compound & space group & case & theory & remark & magnetization M [Bohr magnetons per atom] & experiment \\
\hline
L10 MnGa & P4/mmm & - & GGA-PBE & - & 1.24 & - \\
GaFe3O6 & R3 & on the lattice of InFe3O6 & revPBE & - & 0.50 & - \\
Ba$_2$CoS$_2$Br$_2$ & I4/mmm & AFM, alternating (110) planes & GGA-PBE & doubtful & 0.00 & - \\
MnFe$_2$ & C2/m & uniaxial strain ∥ [001]: -2.4% & GGA-PBEsol & - & 0.00 & - \\
MnCoSb$_6$ & C2/m & - & DFT-LDA & - & 0.25 & - \\
NaCoNiF$_6$ & P4$_2$nm & - & r²SCAN & - & 0.22 & - \\
hexagonal close-packed Ni & - & P = 4.5 GPa & LDA (VWN) & - & 0.59 & Ni (Fm-3m) at ambient pressure: saturation moment per atom = 0.6 μB (bulk value) \\
CoAgAl2 & P4/mmm & spins alternating (001) planes & DFT-LDA & - & 0.00 & - \\
Ba2RuCrO6 & I4/mmm & - & PBE+U & - & 0.00 & - \\
spinel FeCr$_2$S$_4$ & - & - & r²SCAN & not the ground state & 1.43 & saturation moment per atom = 0.214 μB (spinel) \\
FeCo2As2O9 & I4cm & - & r²SCAN & - & 0.14 & - \\
NaCl-type NdS & - & +1% (001) biaxial strain & GGA-PBEsol & - & 1.85 & - \\
AlCNi3 & Pm-3m & on the lattice of MgCNi3 & GGA-PBEsol & - & 0.00 & - \\
MnPd$_2$Sb & Pm$\bar{3}$m & - & GGA-PBE & - & 1.08 & MnPd2Sb (L21): saturation moment per atom = 1.1 μB (spontaneous magnetisation at 4.2 or 5 K) \\
double perovskite Ba$_2$NiMoO$_6$ & - & - & HSEsol & not the ground state & 0.20 & - \\
Sr2TiFeO6 & P4/mmm & - & GGA-PBE & doubtful & 0.28 & - \\
SbFeO$_3$ & R3m & uniaxial strain ∥ [1$\bar{1}$00]: +3% & DFT-LDA & - & 0.50 & - \\
Ba$_2$FeVO$_6$ & Pmm2 & -4.5% (100) biaxial strain & r²SCAN & - & 0.42 & - \\
SnV$_4$Ge$_5$ & Imm2 & fixed SnSi$_4$Ge$_5$ cell & vdW-DF-cx & doubtful & 0.06 & - \\
TiTaCo$_6$ & P4/mmm & +1.5% (100) biaxial strain & WC & - & 0.53 & - \\
L12 PdFe$_3$ & - & - & GGA-PBE & - & 2.10 & - \\
Ag$_2$Fe$_2$Si$_2$O$_7$ & Ama2 & - & r²SCAN & - & 0.00 & - \\
MnFe$_2$Co$_4$Ni$_5$ & Pmmm & uniaxial strain ∥ [001]: +3.6% & vdW-DF & - & 1.40 & - \\
RuCo$_3$Ni & R3m & fixed FeCo$_3$Ni cell & GGA-PBEsol & - & 0.93 & - \\
BiRuFe$_2$O$_6$ & R3 & - & DFT-LDA & - & 0.09 & - \\
CdMnS$_2$ & R$\bar{3}$m & fixed CdMnSe$_2$ cell & GGA-PBEsol & - & 0.00 & - \\
kappa-Fe$_3$AlC & Pm$\bar{3}$m & - & r²SCAN & - & 1.12 & - \\
Eu4PdGe12 & I4/mmm & - & PBE+U & - & 0.00 & - \\
HfZr$_2$VN$_4$ & C2/m & - & r²SCAN & - & 0.21 & - \\
MnSnSe3 & R3 & spins ferromagnetic & GGA-PBE & - & 0.70 & - \\
Li$_2$MgMn$_3$O$_8$ & R$\bar{3}$m & - & LAK & - & 0.64 & Li2MgMn3O8 (P4332): net moment = 0.643 μB/atom (roughly, at 1.8 K, by magnetisation measurements, on a polycrystal) \\
NaBaCrO$_3$ & Cmce & - & r²SCAN & - & 0.00 & - \\